[DFT-r2SCAN] monoclinic TiTa2HfO8 (P2/m), pressure: 7.5 GPa: net spin moment = 0.16 Bohr magnetons per atom
[DFT-HSE06] PbRuO3 (P63/mmc), on the lattice of BaRuO3: net spin moment = 0.27 Bohr magnetons per atom
[DFT-r2SCAN] tetragonal Cu3RhTiHf (P4mm): net spin moment = 0.09 Bohr magnetons per atom
[WC] trigonal FeLiNa2H6 (P-3m1): net spin moment = 0.10 Bohr magnetons per atom
[v2-sregTM] orthorhombic RuTiBa4O8 (Cmmm): net spin moment = 0.14 Bohr magnetons per atom
[DFT-HSE06] monoclinic VTiHf2O8 (C2/m): net spin moment = 0.08 Bohr magnetons per atom
[BEEF-vdW] Sr2CoB2O6 (C2/m), +3% biaxial strain in the (001) plane: net spin moment = 0.27 Bohr magnetons per atom
[DFT-PBEsol] tetragonal Ga2Rh4CrCd (P4/mmm): net spin moment = 0.00 Bohr magnetons per atom
[DFT-HSE06] rhombohedral ReCaF6 (R-3m): net spin moment = 0.38 Bohr magnetons per atom
[TM] monoclinic Sn3InAu10Co2 (Cm), ferromagnetic configuration: net spin moment = 0.18 Bohr magnetons per atom
[DFT-HSE06] rutile-type NiF2 (remark: not the ground state): net spin moment = 0.67 Bohr magnetons per atom
[mTASK] L12 Pt3Co: net spin moment = 0.78 Bohr magnetons per atom [expt.: saturation moment per atom = 0.61 μB]
[DFT-PBEsol] orthorhombic Pd5Ni5Fe2 (Pmmm), Pmmm ordered phase, 33% dissimilar pairs: net spin moment = 0.90 Bohr magnetons per atom
[optPBE-vdW] monoclinic Fe8PtCo2 (C2/m): net spin moment = 2.27 Bohr magnetons per atom
[optPBE-vdW] Zr2TaMn3 (P4/mmm): net spin moment = 0.00 Bohr magnetons per atom
[BEEF-vdW] MnIr2Ga4 (R-3m): net spin moment = 0.47 Bohr magnetons per atom
[DFT-HSE06] trigonal Rh2SrO6 (P-31m): net spin moment = 0.44 Bohr magnetons per atom
[DFT-HSE06] cubic AlFe2Hf (Fm-3m), uniaxial strain ε = +1% along [110]: net spin moment = 0.25 Bohr magnetons per atom
[DFT (LDA)] orthorhombic AuUCsTe3 (Cmcm), (010) biaxial strain, ε = +2.4%: net spin moment = 0.33 Bohr magnetons per atom
[DFT (LDA)] tetragonal Ni2Pt2Co3Mn (P-4m2): net spin moment = 1.27 Bohr magnetons per atom
[DFT (LDA)] orthorhombic ZnFe3 (Immm): net spin moment = 1.56 Bohr magnetons per atom
[MS2] cubic Rh2MnS4 (Fd-3m): net spin moment = 0.00 Bohr magnetons per atom
[DFT-HSE06] triclinic FeSeSN3Cl2 (P-1): net spin moment = 0.38 Bohr magnetons per atom
[DFT-r2SCAN] tetragonal MnAgCuCa2O2S2 (I-4m2): net spin moment = 0.50 Bohr magnetons per atom